DFT results

[HSE06] Li2Ti6O13 (C2/m, monoclinic): static dielectric constant = 29.1
[the Bethe-Salpeter equation (on r²SCAN's bands)] MoOF4 (P2_1, monoclinic): binding energy of the lowest singlet exciton by the Bethe-Salpeter equation = 3.853 eV, height of the first bright exciton above the lowest singlet = 1620 meV, separation of the lowest singlet from the first that isn't dark = 0.000 meV, height of the lowest singlet exciton above the lowest triplet = 159.2 meV
[HSE06+D3] HgI (R-3m, rhombohedral): computed least direct gap = 3.09 eV, density = 6.56 g/cm³; vs experiment: HgI (tetragonal, I4/mmm): density = 7.7 g/cm³ (X-ray density)
[PBEsol] Sc2CSb (P6_3/mmc, hexagonal): phonon-limited resistivity at 300 K = 26.9 μΩ cm
[optB86b-vdW] h-BN (P6_3/mmc, hexagonal): magnetic moment = 0.00 μB per atom
[r2SCAN] Ge3F8 (P-1, triclinic), non-spin-polarized: density = 3.98 g/cm³, cohesive energy = 4.07 eV/atom
[r²SCAN+rVV10] Zr2SiAs3 (P-4m2, tetragonal): formation energy = -0.93 eV per atom
[r2SCAN] NbBeC (P-6m2, hexagonal): magnetic moment = 0.00 μB per atom
[r2SCAN] SrBeGe (P6_3/mmc, hexagonal): magnetic moment = 0.00 μB per atom
[r2SCAN] Sc2WO6 (P-31m): volume = 11.3 Å³ per atom
[PBE] LiAgTe (P6_3mc, hexagonal): volume = 26.1 Å³ per atom
[r2SCAN] CsClF2 (P4/mmm, tetragonal): magnetic moment = 0.00 μB per atom
[r²SCAN+rVV10] MgTi2B2O2 (R-3m, rhombohedral): share of sunlight that a flat surface absorbs = 52 %, plasmonic quality −ε1/ε2 at 633 nm = 0.00, reflectance at 633 nm = 37 %, contrast of the reflectance between polarisations at 633 nm = 10 points
[G0W0@r²SCAN (with r²SCAN's spin-orbit coupling added)] ordered Cs0.5Rb0.5Br2Cl (Pmn2_1, orthorhombic): computed least direct gap by G0W0 with spin-orbit coupling = 4.80 eV, computed excess of the least direct gap over the band gap by G0W0 with spin-orbit coupling = 0.05 eV
[r2SCAN] ordered Ba0.5Sr0.5Se0.5S0.5 (R3m, rhombohedral), temperature: 300, carriers: electrons, doping: 19: electrons' deformation potential = 3.9 eV, electronic permittivity, as AMSET was given it = 4.6, static permittivity, as AMSET was given it = 11.7, polar phonon's effective energy = 28 meV, longitudinal modulus, as AMSET was given it = 81 GPa
[vdW-DF-cx] BiClF2 (Cm, monoclinic): formation energy = -1.94 eV per atom
[HSE06] antiperovskite Ca3SbN: computed band gap = 1.10 eV
[HSE06] SrSiP2 (I-42d, tetragonal): computed least direct gap = 1.82 eV
[r²SCAN+rVV10] Nb2InC MAX phase: density = 8.28 g/cm³, energy above competing phases = -60 meV/atom, cohesive energy = 6.52 eV/atom, states at Fermi level = 0.42 per eV per atom; vs experiment: density = 8.3 g/cm³
[HSE06+D3] MoTe2 (R3m, rhombohedral) (remark: without LO-TO splitting): highest zone-center phonon = 309 cm⁻¹; vs experiment: MoTe2 (P63/mmc): highest zone-centre phonon = 290 cm⁻¹ (micro-Raman)
[r2SCAN] Pd2AgCd (I4/mmm, tetragonal): logarithmic mean energy of the phonons that couple in r2SCAN = 11.5 meV, product of λ and the phonons' mean square energy = 19 meV²
[r2SCAN] CdSnP2 (Pna2_1, orthorhombic): magnetic moment = 0.00 μB per atom
[DD-r²SCANH with spin-orbit coupling] AcAsO4 (I4_1/a, tetragonal): excess of the least direct gap over the band gap by DD-r2SCANH = 0.00 eV
[r2SCAN] BiNbS2 (R3m, rhombohedral): volume = 21.9 Å³ per atom